Formula  Symmetry  System  Functional  Theoretical band gap [eV]  experiment
CuAsSe  P-3m1  -  DFT-HSE06  0.00  -
α-B  R-3m  -  HSE12s  1.97  B (phase not stated): band gap = 1.58 eV (300 K)
In₂GaAlP₄  Cm  -  GW (G0W0@HSE06)  2.19  Al0.25Ga0.25In0.5P (alloy, F-43m): band gap = 2.25 eV (disordered alloy, at direct-indirect crossover composition)
ScInAl₂N₄  C2/m  +1.6% isotropic strain within the (100) plane  GW (G0W0@r2SCAN)  3.24  -
PdNb₂Te₆  C2/m  -  HISS  0.00  -
LaYSn₂  P4/mmm  -  HISS  0.00  -
Ba₂Ag₂AsBi  P-6m2  -  r2SCAN+SOC  0.00  -
AlB₂P₂As  Imm2  -  DFT-HSE06  0.95  -
RbAg2AuS2  C2/m  -0.8% biaxial strain in the (010) plane  DFT-r2SCAN  1.95  -
HfWGeSi3  P4mm  -  r2SCAN+SOC  0.00  -
Ca3SiO  Imma  -3.6% uniaxial strain along [010], other dimensions held  ωB97X  3.76  unstrained Ca3SiO (Imma): band gap = 0.87 eV (powder, diffuse reflectance)
ordered In₀.₂₅Ga₀.₇₅N  Pmm2  at p = 8 GPa  HSEsol  2.22  In0.25Ga0.75N (alloy, P63mc): band gap = 2.55 eV (film, 105 nm, 295 K, optical transmission)
Cu3Sc3SiSe8  P-4  -2.4% biaxial strain in the (001) plane  r2SCAN+SOC  1.34  -
TaRh₂Al₃  P4mm  cell parameters taken from TaAg₂Al₃  rSCAN  0.00  -
Na₂HgSiS₄  I-42m  cell parameters taken from Ag₂HgSiS₄  DFT-PBEsol  1.40  -
BeHg₃TeS₃  R3m  ε_[1-100] = -0.8%, uniaxial  DFT-PBEsol  0.36  -
NiWTe  P3m1  -  r2SCAN+rVV10  0.00  -
Lu3CoNi2  P4/mmm  -  DFT-r2SCAN  0.00  -
AgLiIn₂Se₄  I-4  -  PBE0+SOC  2.34  -
CuScS₂  I-42d  -  GAM  1.30  CuScS2 (P3m1): band gap = 2.05 eV (powder, diffuse reflection spectroscopy)
SOBr₂  P2₁/m  -  DD-RSH-CAM  4.61  -
Ni6SbAs  Cmmm  -  PBEsol+DMFT  0.00  -
CaHgSe2  R-3m  -  DFT-HSE06  1.35  -
CuAl2-type iron digermanide  -  ε = -2.4% along [001], all other strain components zero  DFT (LDA)  0.00  unstrained FeGe2 (I4/mcm): band gap = 0 eV (metallic, no gap)